First-principles data

Crystal  Space group  Method  Result  measured
YbAuSb  P6₃mc  r²SCAN  bulk elastic modulus 68 GPa  -
strontium hexafluoroplumbate  P4₂/mcm  HSE  calculated smallest direct gap 5.48 eV  -
wurtzite MgS  P63mc  a fit to the RPA's screening (on r²SCAN's bands)  screening parameter μ 1.19 Å⁻¹  -
KFe3CrO7  P3  r²SCAN  ρ_calc 3.95 g/cm^3; atomisation energy per atom 5.02 eV/atom  -
U5Sb3Te  P63/mcm  GGA-PBE  ρ_calc 11.95 g/cm^3; energy relative to competing phases 64 meV per atom; atomisation energy per atom 4.88 eV/atom; density of states at the Fermi level 2.92 per eV per atom  -
LiAuI₄  P2₁/m  HSE  calculated smallest direct gap 1.12 eV  -
VRe₂C₂  Cmcm  r²SCAN  E_form 0.07 eV/atom  -
Cs₇Co₂Cl₆F₅  P4/mmm  r²SCAN  maximum on-site magnetic moment 2.59 μB; μ0M 0.00 T; energy gain of the FM state over the most stable alternative spin configuration -42.8 meV per magnetic atom  -
MnVCl₆  C2  r²SCAN+U  ρ_calc 2.63 g/cm^3; energy relative to competing phases 17 meV per atom  -
defect chalcopyrite zinc aluminum selenide  -  HSE  calculated energy band gap 3.28 eV  band gap = 3.68 eV (single crystal, 10 K, direct, from A exciton series limit, E||c, excitonic reflection spectra)
WB₆  P6₃/mmc  GGA-PBE  ρ_calc 7.59 g/cm^3; energy relative to competing phases 113 meV per atom; atomisation energy per atom 6.62 eV/atom; density of states at the Fermi level 0.07 per eV per atom  -
YFe(BO₃)₂  R3̄  r²SCAN+U  ρ_calc 4.19 g/cm^3; energy relative to competing phases 17 meV per atom  -
Be₄AlBN₂  R3̄m  GGA-PBE  modulus of rigidity (G) 141 GPa; E 334 GPa  -
KY3F10  Fm-3m  r²SCAN  cell volume per atom 13.7 Å3/atom  volume = 13.74 Å³/atom (293 K, diffraction)
cesium sodium bismuth chloride  Fm3̄m  an optimally tuned hybrid (PBE-based)  tuned fraction of short-range exact exchange 42.0 %; quadratic spread of the Wannier function used to tune the functional 8.50 Å²  -
PHClF  P-1  r²SCAN+D4  lattice energy (E_latt) 37.9 kJ/mol  -